DFT results

Compound, Space group, Case, measured, Method, Remark, Result
Ta3NbIr5, Imm2, -, -, r2SCAN meta-GGA, -, density 18.63 g/cm³; mean distance to the nearest neighbour 2.691 Å; mean distance from Ta to its 12 nearest neighbours 2.864 Å; mean distance from Nb to its 12 nearest neighbours 2.872 Å
ordered In0.6Ga0.4As0.8Sb0.2, Cm, -, -, PET-OMat-S (machine-learned potential), -, bulk modulus 50 GPa
Sr2Ca4La, P3m1, "(11-20) surface, 9.7 Å film", -, r2SCAN+SOC, doubtful: it includes the strain energy of another functional's geometry, surface energy 0.50 J/m²
ordered Pb4SnS2.5Se2.5, P-1, "Ga-on-Sn substitution (GaSn), 1/4 substitution", -, DFT-LDA, -, calculated gap between filled and empty levels 0.000 eV
ordered In0.5Al0.5P0.125As0.875, R3m, "neutral In monovacancy (VIn) (site 1 of 4), 48-atom supercell", -, DFT-LDA, -, largest spin moment on one atom 0.627 μB
InSiS3, P-31m, "sheet, 2 layers", -, DFT-LDA, -, calculated smallest direct gap 1.867 eV
ZrSnSe4, Cmc21, "sheet, 2 layers", -, r2SCAN+D3(BJ), -, electron affinity 4.18 eV
Hf3Co2Cu, P4/mmm, "Fe-on-Cu substitution (FeCu), 1/4 substitution", -, PET-OMat-S (machine-learned potential), -, substitution energy -0.35 eV
AgInTe2, I-42d, "Be substituting for In, 1 in 8", undoped AgInTe2 (I-42d): band gap = 0.95 eV (photoconductivity), HSE06 hybrid DFT, -, calculated widest gap near the Fermi level 1.116 eV; calculated gap between filled and empty levels 0.000 eV
PtPd9Zn2, P4/mmm, "neutral Pd monovacancy (VPd) (site 3 of 4), 48-atom supercell", -, r2SCAN meta-GGA, -, density of states within about 0.4 eV of the Fermi level 1.047 states/eV per atom
AgHg2TlS4, I-42m, "Sb-on-Hg substitution (SbHg), 1/8 substitution", -, r2SCAN+rVV10, -, substitution energy 1.22 eV
(100)-oriented LaIr2B2C surface, I4/mmm, thickness t = 7.7 Å, -, vdW-DF-cx, -, work function 3.94 eV
Ga5AlP4As2, Cm, "neutral native P interstitial (P_{i}), 36-atom supercell", -, TASK, -, calculated widest gap near the Fermi level 1.405 eV; calculated gap between filled and empty levels 0.000 eV
TaCoSi, F-43m, "Hf substituting for Ta, 1 in 8", -, HSE06 hybrid DFT, doubtful: it includes the strain energy of another functional's geometry, substitution energy 0.59 eV
USeO5, P2_1/m, -, volume = 15.22 Å³/atom (diffraction), r2SCAN+D3(BJ), -, volume 15.1 Å³ per atom
RuCuAl, F-43m, "Mo substituting for Ru, 25% Mo", -, LAK, "doubtful: the moment doesn't fit the electron count, so bands are partly filled on this k-mesh", net spin moment of the cell 2.386 μB; largest spin moment on one atom 0.987 μB